DFT results

formula & space group & system & observed & functional & remark & result \\
\hline
CoNi$_2$Cu & R3m & +2.4% axial strain in the [11-20] direction & - & PBE & - & mean atomic volume 11.2 Å³ per atom \\
Ga3AlSb4 & P-4m2 & - & - & PBEsol & - & incompressibility 53 GPa \\
NaCuH$_2$S$_2$ & Pccm & biaxial ε$_∥$ = -1%, (010) plane & - & r²SCAN & - & calculated direct gap E$_g$,dir 2.048 eV \\
MnFe3 & C2/m & +3% uniaxial strain along [001] & - & PET-OMat-S (machine-learned potential) & - & mean atomic volume 11.1 Å³ per atom \\
TaWCrC & P3m1 & - & - & MACE-MPA-0 (machine-learned potential) & - & formation energy per atom 0.03 eV/atom \\
BST50 & Fm-3m & - & Ba0.5Sr0.5TiO3 (alloy, Pm-3m): optical gap 3.2 eV (film, spin-coated at 8000 rpm on Si(100), annealed 850 C, reflectance Tauc plot) & LDA & - & calculated band gap 1.76 eV \\
BiAlO$_3$ & P6$_3$/mmc & - & - & RPBE & - & mean atomic volume 13.4 Å³ per atom \\
Ga5B2N7 & R3m & - & - & PET-OMat-S (machine-learned potential) & without LO-TO splitting & maximum zone-center phonon frequency (no LO-TO splitting) 1133 cm^-1 \\
SnSeTe & P3m1 & biaxial ε$_∥$ = -1%, (0001) plane & - & PBE+D3(BJ) & - & DOS near E$_F$ (about ±0.2 eV) 0.498 states/eV per atom; mean magnitude of the group velocity on the Fermi surface 6.703 10⁵ m/s; elastic strain energy 1.029 meV atom⁻¹; direction-averaged in-plane stress σ$_{ip}$ (positive for tension) -0.328 GPa \\
silica & P6$_2$22 & +2% axial strain in the [0001] direction & unstrained SiO2 (P42/mnm): optical gap 8.75 eV (single crystal, 290 K, optical absorption threshold) & PBE & - & calculated direct gap E$_g$,dir 6.024 eV \\
CoNiAl & P3m1 & - & - & PET-OMat-S (machine-learned potential) & - & elastic stiffness coefficient c$_{44}$ 71.10 GPa; ν$_H$ 0.295; longitudinal wave velocity of the polycrystalline aggregate 6.010 km/s; aggregate shear-wave velocity V$_S$ 3.238 km/s; Θ$_D$ (elastic) 472.8 K \\
Al$_2$Au & Fm-3m & in the Al$_2$Cu lattice & unstrained Al2Au (CaF2 type, Fm-3m): Debye temperature 297 K (calorimetric, from 1.4-4.2 K heat capacity, low-temperature calorimetry) & PBE & - & elastic stiffness coefficient c$_{44}$ 55.22 GPa; ν$_H$ 0.392; longitudinal wave velocity of the polycrystalline aggregate 5.382 km/s; aggregate shear-wave velocity V$_S$ 2.273 km/s; Θ$_D$ (elastic) 302.6 K \\